First-principles data

According to r²SCAN+rVV10, tetragonal Au2SO4 [I41/a, #88] has a formation enthalpy of -0.7 eV/atom.

According to DFT (r2SCAN), orthorhombic ScPO4 [Cmcm, #63] has a magnetic moment of 0.0 μ_B/atom.

According to DFT (r2SCAN), orthorhombic rubidium niobium sulfide (RbNbS3) [Cmc21, #36] has a calculated density of 3.39 g/cc, an energy above the lowest-energy combination of other phases of 9 meV/atom and an E_coh of 4.49 eV/atom.

According to r²SCAN, of the electrons alone, ferruccite (NaBF4) [Cmcm, #63] has a birefringence Δn of 0.007 and a refractive index of 1.331. Experimentally, it has a refractive index of 1.3068 (orthorhombic, at 589 nm, greatest principal value).

At the r²SCAN, of the electrons alone level, monoclinic zirconium chloride (ZrCl4) [P21/c, #14] shows a birefringence Δn of 0.056 and a refractive index of 1.898.

At the DFT (r2SCAN) level, orthorhombic barium thallium nitride (Ba3TlN) [Pnma, #62] shows a magnetic moment of 0.0 μ_B/atom.

According to DFT (r2SCAN), CaNH [R3m] has a calculated band gap of 2.3 eV.

At the DFT (r2SCAN) level, triclinic cadmium rhenium oxide (Cd2Re2O9) [P1, #1] shows a calculated band gap of 2.4 eV.

According to hybrid DFT (HSE06), orthorhombic copper beryllium gallium telluride (CuBeGaTe3) [C2221, #20] has a calculated smallest direct band-gap energy Eg,dir of 1.74 eV, a calculated density of 5.64 g/cc and an energy above the lowest-energy combination of other phases of 20 meV/atom.

According to r²SCAN+rVV10, cubic BaPo [Fm-3m, #225] has a magnetic moment of 0.0 μ_B/atom.

At the hybrid DFT (HSE06) level, orthorhombic YPO4 [Cmcm, #63] shows a calculated band gap of 7.7 eV. Measurements on YPO4 (I41/amd) find an optical gap of 8.55 eV (powder, 7 K, exciton peak in VUV luminescence excitation spectrum).

According to hybrid DFT (HSE06), monoclinic ScOF [C2/m, #12] has a formation enthalpy of -3.9 eV/atom.